triclinic CoPdPt2 (P-1, #2) by DFT (PBEsol) → magnetic moment 0.70 μB per atom
tetragonal HfNV2 (P4/nmm, #129) by hybrid DFT (HSE06) → volume 12.6 Å³ per atom
orthorhombic Be3Cd2S3Se2 (Imm2, #44) by DFT (PBEsol) → elastic Debye temperature 342.9 K
tetragonal Br3CsK2 (I4/mmm, #139) by DFT (r2SCAN) → volume 41.1 Å³ per atom
orthorhombic RhV (Pmma, #51) by DFT (LDA) → volume 12.9 Å³ per atom; vs measured: RhV (P4/mmm): volume 13.58 Å³/atom (diffraction)
BaRuAs (P4/nmm), on the lattice of BaRuP by AM05 → lowest optical phonon at the zone centre (negative if imaginary) 73.80 cm⁻¹
monoclinic ordered Ga0.5Al0.5As (P2/m, #10), lattice fixed to that of GaAlP2 by DFT (r2SCAN) → mean distance to the nearest neighbour 2.370 Å, mean distance from the As site to its 4 nearest neighbours 2.374 Å
orthorhombic CoCuNiTa (Pmmm, #47), lattice fixed to that of TaRuNiCu by DFT (r2SCAN) (remark: without LO-TO splitting) → highest zone-center phonon 207 cm⁻¹
orthorhombic CHf2N2V2 (Imm2, #44) by MACE-MPA-0 (machine-learned potential) → bulk modulus 214 GPa
monoclinic Hg2S3Zn (Cc, #9) by Stillinger-Weber (force field) → lowest optical phonon at the zone centre (negative if imaginary) 58.09 cm⁻¹
orthorhombic MnNiRhSc (Pmmm, #47) by optPBE-vdW → magnetic moment 1.11 μB per atom
trigonal CdF6RbSb (P312, #149) by DFT (r2SCAN) → calculated band gap 4.11 eV
tetragonal copper indium diselenide (CuInSe2) (P-4m2, #115), under biaxial strain of -3% in the (001) plane by DFT (r2SCAN) (remark: without LO-TO splitting) → highest zone-center phonon 221 cm⁻¹; vs measured: unstrained CuInSe2 (I-42d): highest zone-centre phonon 212 cm⁻¹ (unpolarised far-infrared reflectivity)
monoclinic Al3AsGaN3 (Cm, #8) by PET-MAD-S 1.6 (machine-learned potential) → lowest optical phonon at the zone centre (negative if imaginary) 126.8 cm⁻¹
rhombohedral ordered Si0.4Ge0.6 (R3m, #160) by hybrid DFT (HSE06) → volume 21.7 Å³ per atom
SnHfO3 (R3m) by DFT (LDA) → volume 13.8 Å³ per atom
monoclinic InSbSe4 (C2/m, #12) by HSE12s+SOC → calculated band gap 0.00 eV
monoclinic ordered Ta0.25Nb0.75As0.5P0.5 (Cm, #8), (001) in-plane biaxial strain of -3.6%, no out-of-plane cell relaxation by hybrid DFT (HSE06) → calculated band gap 0.00 eV
triclinic Br3I3InNa2Sb (P1, #1) by MS2 (remark: doubtful: it includes the strain energy of another functional's geometry) → energy of mixing from Na2InSbI6 and Na2InSbBr6 in the R3 structure 11.02 meV/atom
KNa2VO4 (I-42m), at 2.5 GPa by vdW-DF3-opt2 (remark: without LO-TO splitting) → highest zone-center phonon 819 cm⁻¹
tetragonal Ba2OP2Sr2 (I4/mmm, #139), (001) in-plane biaxial strain of +2%, no out-of-plane cell relaxation by DFT (PBEsol) → calculated smallest direct gap 0.578 eV
trigonal AlAsGa2P2 (P-3m1, #164), 3 GPa by MACE-MPA-0 (machine-learned potential) → lowest optical phonon at the zone centre (negative if imaginary) 95.26 cm⁻¹
cubic AgCuScSi (F-43m, #216) by hybrid DFT (HSE06) → lowest optical phonon at the zone centre (negative if imaginary) 113.5 cm⁻¹
tetragonal CuNbRu2Ta2 (P4mm, #99) by DFT (PBEsol) → bulk modulus 232 GPa
hexagonal AgRbS4Y2 (P-6m2, #187) by DFT (PBEsol) → formation energy -1.59 eV per atom
cubic Ru2WZn (Fm-3m, #225), 10 GPa by vdW-DF3-opt1 → volume 13.5 Å³ per atom
trigonal Mn2NiPt9 (P-3m1, #164) by DFT (LDA) → magnetic moment 0.76 μB per atom
monoclinic ordered TiSi0.5Ge0.5 (Pm, #6) by DFT (LDA) → volume 14.6 Å³ per atom
cubic Ba3MgO (Pm-3m, #221) by hybrid DFT (HSE06) → density of states within about 0.4 eV of the Fermi level 0.766 states/eV per atom
monoclinic Ge5SiW3 (C2, #5), applied [001]–[010] shear of +1.8% by DFT (r2SCAN) → energy relative to the unstrained cell 1.628 meV/atom, shear stress 1.962 GPa
Mg5S2Te3 (I-4m2), +5.4% shear strain between [110] and [001] by DFT (PBEsol) → static dielectric constant 8.1
tetragonal NiSi2V2 (P4/mbm, #127) by DFT (r2SCAN) → formation energy -0.46 eV per atom